crystal	symmetry	case	theory	remark	result	observed
beryllium diphosphide	C2/c	point defect Li_Be	r²SCAN, against HSE06's band edges	-	deepest defect level measured from the nearest band edge 0.14 eV; dopant acceptor ionisation energy from the valence-band edge 0.14 eV	-
CaCo3O13P3	P21/m	-	r²SCAN+U	-	calculated E_gap 1.09 eV	-
AlBa3Sb3	Cmce	-	r2SCAN	-	crystal density 4.87 g/cc; energy relative to the most stable decomposition products -38 meV atom⁻¹; cohesive energy per atom 3.61 eV atom⁻¹	density 4.998 g/cm³ (orthorhombic, X-ray density)
ilmenite-type CuO3V	R-3	-	r²SCAN+U	-	crystal density 5.35 g/cc; energy relative to the most stable decomposition products 15 meV atom⁻¹	-
(001) CoLi2O4Sr surface	I-42m	-	r2SCAN	-	DFT-r2SCAN adsorption energy of atomic hydrogen -1.14 eV; DFT-r2SCAN adsorption energy of atomic sulfur 0.18 eV; hydrogen adsorption energy minus sulfur adsorption energy with the r2SCAN meta-GGA functional -1.32 eV	-
ZrGeO4	I41/a	-	G₀W₀@r²SCAN	-	one-shot GW band gap 6.30 eV	-
Fe4NbSc	F-43m	-	r2SCAN	-	largest atomic magnetic moment 2.48 μ_B; volume magnetization μ0M 0.99 T; abs(P(EF)) 18 %	Sc0.5Nb0.5Fe2 (alloy, P63/mmc): saturation moment per atom 0.1433 μB (4 K, magnetometry)
BiGaSn2	I-42d	-	r²SCAN+rVV10	-	shear modulus G 21 GPa; elastic modulus (E) 55 GPa	-
Lu31GaO32(O2)16	Cm	-	r2SCAN	-	crystal density 9.38 g/cc; energy relative to the most stable decomposition products 41 meV atom⁻¹; cohesive energy per atom 6.46 eV atom⁻¹	-
HgZn7P8Se8S16	C2	-	r²SCAN+D4	-	atomic volume 21.5 A^3/atom	-
(11-26) OsTa2V3 surface	R-3m	-	r2SCAN	-	workfunction 3.97 eV	-
zinc-blende silver iodide	-	-	r²SCAN+rVV10	-	atomic volume 34.9 A^3/atom	volume 34.31 Å³/atom (diffraction)
V3Si2O8	Cmce	-	r2SCAN	-	shear modulus G 100 GPa; elastic modulus (E) 255 GPa	-
(110) InNaSe2 surface	I-42d	-	RPBE	relaxed again to a c axis 14% longer than its try's	C adsorption energy (RPBE) 5.06 eV	-
Cu2BeGeTe4	I-4	-	a search for surface states (r²SCAN)	a narrow gap among heavy atoms, without spin-orbit coupling	calculated energy range of the band gap covered by surface states 0.27 eV	-
In2Rb4S5	C2	-	HSE06	-	calculated lowest direct bandgap 2.62 eV; calculated band gap including spin-orbit coupling 2.58 eV	-
Sn3GeTe4	R3m	-	HSE06	-	calculated lowest direct bandgap 0.33 eV; calculated band gap including spin-orbit coupling 0.18 eV	-
Ba3OSn	Imma	-	HSE06	-	ΔEf -1.50 eV atom⁻¹	-
Ga4O8Ti	Cmce	NM calculation	r2SCAN	-	ΔEf -2.32 eV atom⁻¹	-
Ag2PbHgSe2S2	C2	(100) surface	r²SCAN+rVV10	-	surface energy per unit area 0.36 J/m^2	-
(001) Cu5LaSn surface	Pnma	slab: large	RPBE	-	O adsorption energy (RPBE) -1.74 eV	-
(001) CuRuSc2 surface	P4/mmm	-	r²SCAN+rVV10	-	surface energy per unit area 1.65 J/m^2	-
Al2C2Mg	P-3m1	-	r2SCAN	-	crystal density 3.08 g/cc; cohesive energy per atom 4.59 eV atom⁻¹	-
CuAu-ordered Ga2SbAs	P-4m2	-	HSE06	-	calculated lowest direct bandgap 0.66 eV; calculated band gap including spin-orbit coupling 0.46 eV	GaAs0.5Sb0.5 (alloy, F-43m): band gap 0.81 eV
FeNd3O6	Cmc21	-	HSE06	-	crystal density 6.49 g/cc; energy relative to the most stable decomposition products -3 meV atom⁻¹	-
(010) MgPd2 surface	Pnma	-	RPA, on RPBE's structures	-	adsorption energy ΔE_ads of H at the random-phase approximation (RPA) level -0.39 eV; E_ads^RPA(CO) -1.19 eV; adsorption energy difference (H minus CO) in the random phase approximation 0.80 eV	-
PZr3	P42/n	-	r2SCAN	-	bulk elastic modulus 129 GPa	-
Ca2HfO4	Pbam	Ir on Hf's site	the study of a defect in HSE06 (with r²SCAN's lattice and size correction)	-	donor level below the CBM (HSE06) 3.45 eV; acceptor transition level of the defect above the valence band maximum (HSE06) 2.86 eV; HSE06 energy separation between the deepest defect level and the nearest band edge 2.62 eV	-
silver perrhenate	I41/a	-	evGW0 from r²SCAN	-	evGW0 direct band gap 4.78 eV	-
SbSn5Te4	I4/mmm	-	r2SCAN	-	shear modulus G 24 GPa; elastic modulus (E) 62 GPa	-
(111) NbRb3Se2Te2 surface	Pnma	-	r²SCAN+rVV10	-	surface energy per unit area 0.27 J/m^2	-
(111) Ga2In6O8Pt surface	Fm-3m	-	r2SCAN	-	surface energy per unit area 0.67 J/m^2	-